orthorhombic Au₃Fe₂Ir₂Pt (Pmmm, #47) (-0.8% isotropic strain within the (010) plane) was studied in GGA-PBEsol, where its atomic volume equals 14.7 A^3/atom.
Within GGA-PBEsol, trigonal Al₄AsBi₅Ga₂ (P3m1, #156) (+1% isotropic strain within the (11-20) plane) is found to have an atomic volume of 30.7 A^3/atom.
Within r²SCAN, trigonal Al₆CoNb₄Pt (P-3m1, #164) (-2.4% isotropic strain within the (0001) plane) is found to have an atomic volume of 14.6 A^3/atom.
Within r²SCAN, WMg6 (Fm-3m) is found to have an atomic volume of 21.8 A^3/atom.
Within SG4, CuAgSi4P6 (Cm) is found to have an atomic volume of 18.2 A^3/atom.
Experiment gives KTaO3 (Pm-3m) a volume of 12.69 Å³/atom (298 K, diffraction). cubic potassium tantalum oxide (starting from the Pm-3m structure) was studied in GGA-PBEsol, where its atomic volume equals 12.7 A^3/atom.
orthorhombic AsIrTe (Pmn2₁, #31) was studied in optB88-vdW, where its atomic volume equals 21.7 A^3/atom.
CuZnHgBSe4 (I-4) (-1% uniaxial strain along [100]) was studied in PET-OMAD-S (machine-learned potential), where its atomic volume equals 20.4 A^3/atom.
Measurements on CoSe2 (Pa-3) at ambient pressure find a volume of 16.76 Å³/atom (diffraction). monoclinic cobalt diselenide (C2/m, #12) (pressure: 6 GPa) was studied in r²SCAN, where its atomic volume equals 16.2 A^3/atom.
Within HSE, monoclinic Cu₃Pd₄Sn₂ (C2/m, #12) (+1% isotropic strain within the (100) plane) is found to have an atomic volume of 15.3 A^3/atom.
Cd3Sn2S2Te3 (R3m) was studied in GGA-PBEsol, where its atomic volume equals 25.5 A^3/atom.
tetragonal Li₅PTe (P4/mmm, #123) was studied in DFT-LDA, where its atomic volume equals 16.2 A^3/atom.
monoclinic AsSb₂Te (C2/m, #12) was studied in HISS, where its atomic volume equals 27.1 A^3/atom.
Within PET-OMAD-S (machine-learned potential), hexagonal As₂SiZr₆ (P-62m, #189) is found to have an atomic volume of 19.3 A^3/atom.
Within HSE, tetragonal Pt₆YZr (P4/mmm, #123) is found to have an atomic volume of 16.6 A^3/atom.
Within rev-vdW-DF2, tetragonal Sb₅Te₂ (I4/mmm, #139) is found to have an atomic volume of 30.2 A^3/atom.